Q: What does HISS give for Ca4Pd [Pm-3m]?
A: The Poisson's ratio ν_H in the Hill approximation is 0.246, the speed of sound (longitudinal, polycrystalline) is 4.373 km s⁻¹, the polycrystalline shear wave velocity is 2.539 km s⁻¹ and the Θ_D (elastic) is 248.9 K.

Task: estimate the TASK result for ordered Cd0.25Zn0.75O [P-4m2].
Answer: CBM effective mass 0.22 m0

Task: estimate the GFN1-xTB (tight binding) result for GaAs [P63/mmc].
Answer: mean atomic volume 19.8 Å³ per atom
Experiment gives GaAs (F-43m) a volume of 22.59 Å³/atom (diffraction).

Task: estimate the DFT (PBEsol) result for Y2In2BN5 [R-3m] (remark: doubtful).
Answer: ⟨ε_∞⟩ 10.99 and mean long-wavelength refractive index 3.315

Q: What does optPBE-vdW give for In4Se3S3 [Cm]?
A: The mean atomic volume is 26.0 Å³ per atom.

Task: estimate the SCAN+rVV10 result for BaZnOSe [P63mc].
Answer: hole conductivity effective mass (directional harmonic mean) 0.446 m0

Q: What does DFT (PBEsol) give for Ta2WNbP4 [P-6m2]?
A: The mean atomic volume is 15.2 Å³ per atom.

Task: estimate the DFT (PBEsol) result for TiTa2Mn [P4/mmm].
Answer: single-crystal elastic constant C13 143.6 GPa, single-crystal elastic constant C33 254.6 GPa, single-crystal elastic constant C44 81.94 GPa, Poisson's ratio ν_H in the Hill approximation 0.323, speed of sound (longitudinal, polycrystalline) 4.903 km s⁻¹ and polycrystalline shear wave velocity 2.506 km s⁻¹

Task: estimate the PET-MAD-S 1.6 (machine-learned potential) result for CaTiPt2Sn [I-4m2].
Answer: mean atomic volume 20.8 Å³ per atom

Q: What does DFT (PBEsol) give for TaSnSe2 [P-6m2] (-2.25% axial strain in the [1-100] direction)?
A: The average DOS within approximately ±0.2 eV of the Fermi level is 0.387 states/eV per atom, the Fermi velocity averaged over the Fermi surface is 5.189 10⁵ m/s, the E_strain is 4.562 meV atom⁻¹ and the uniaxial stress (+ tensile, − compressive) is -2.927 GPa.

Task: estimate the HISS result for BeHgGeSe4 [I-4].
Answer: computed band gap 2.20 eV

Task: estimate the evGW@r2SCAN result for Sc2Se2Te [Immm] ((100) biaxial strain, ε = +1%).
Answer: computed E_g^dir 3.076 eV

Q: What does DFT (r2SCAN) give for HfPtNiZn [F-43m] (+1% biaxial strain in the (111) plane)?
A: The lowest optical phonon frequency at Γ (imaginary shown as negative) is 99.80 1/cm.

Q: What does MACE-MPA-0 (machine-learned potential) give for Y3CoAl3Sn2 [P-62m]?
A: The single-crystal elastic constant C44 is 71.71 GPa, the Poisson's ratio ν_H in the Hill approximation is 0.245, the speed of sound (longitudinal, polycrystalline) is 5.087 km s⁻¹, the polycrystalline shear wave velocity is 2.957 km s⁻¹ and the Θ_D (elastic) is 351.2 K.

Task: estimate the DFT (r2SCAN) result for Ca3PbS4 [P4/mmm] (P = 8 GPa).
Answer: lowest optical phonon frequency at Γ (imaginary shown as negative) 51.46 1/cm

Task: estimate the hybrid DFT (HSE06) result for SrLa2Ag [P4mm] (remark: doubtful).
Answer: Fermi velocity averaged over the Fermi surface 2.620 10⁵ m/s